DFT results

PBEsol run on Mg5TeSe4 (space group No. 71) finished: formation energy from the elements = -1.16 eV/atom
r2SCAN+rVV10 run on Zr3TiV2Ge4 (space group No. 38) finished: formation energy from the elements = -0.71 eV/atom
HSE06 run on Na2Zn2BiAs (space group No. 115) finished: formation energy from the elements = -0.25 eV/atom
PET-OMat-S (machine-learned potential) run on SnZrVTe6 (space group No. 8) (remark: doubtful: it includes the strain energy of another functional's geometry) finished: formation energy from the elements = -0.42 eV/atom
SCAN run on IrGe (space group P63/mmc) (remark: doubtful: it includes the strain energy of another functional's geometry) finished: formation energy from the elements = -0.37 eV/atom [lab value: IrGe (Pnma): formation enthalpy = -66.2 kJ/mol, or -0.343 eV per atom (by direct synthesis calorimetry)]
vdW-DF-cx run on Y4CoPtPd (space group P2/m) (remark: doubtful: it includes the strain energy of another functional's geometry) finished: formation energy from the elements = -0.63 eV/atom
PBEsol run on ZrHf2N (space group No. 129) finished: formation energy from the elements = -0.97 eV/atom
HSE06 run on SrHOCl (space group No. 156) finished: formation energy from the elements = -2.21 eV/atom
r2SCAN run on Sc6C2N (space group No. 12) finished: formation energy from the elements = -0.92 eV/atom
LDA run on V3SnO8 (space group P2) (remark: doubtful: it includes the strain energy of another functional's geometry) finished: formation energy from the elements = -2.56 eV/atom
AM05 run on Ba4RhP (space group No. 12) (remark: doubtful: it includes the strain energy of another functional's geometry) finished: formation energy from the elements = -0.45 eV/atom
r2SCAN run on Mg4SeSTe2 (space group No. 1) finished: formation energy from the elements = -1.27 eV/atom